## tetragonal HgK$_2$SiS$_4$ (I$\bar{4}$2m)
MS1 results
directionally averaged hole effective mass (harmonic mean): 1.683 m₀

## cubic AlNi (P2$_1$3)
GGA-PBEsol results
computed energy gap: 0.0 eV
measured: AlNi (CsCl structure, Pm-3m): band gap 0 eV (metallic, no gap)

## AlP (P42/mnm), +3% biaxial strain in the (100) plane
r2SCAN+D3(BJ)-ATM results
ε(0): 10
measured: unstrained AlP (F-43m): static permittivity 9.8 (compilation)

## tetragonal ZnCa$_2$O$_2$ClBr (I4mm)
SevenNet-l3i5+D3(BJ) (machine-learned potential) results
formation energy: -2.3 eV atom⁻¹